Crystal & Space group & observed & Theory & Result \\
\hline
tetragonal Pb2CsBr5 & - & a = 8.476, c = 15.197 Å (powder XRD) & PBE0 & lattice constant a 8.545 Å; lattice constant c 15.955 Å \\
gamma-CuI & - & a = 6.051 Å (marshite, sphalerite type, 299 K, X-ray diffraction) & r²SCANh & lattice constant a 6.040 Å \\
bcc Fe & Im-3m & ordered moment = 2.22 μB (bcc, for Fe, polarised neutron diffraction) & HSE06+D3 & spin moment of Fe 3.07 μB \\
ZnWO4 & P2/c & - & vdW-DF-cx & longitudinal speed of sound 5.39 km/s; transverse speed of sound 2.65 km/s; Debye temperature 396 K \\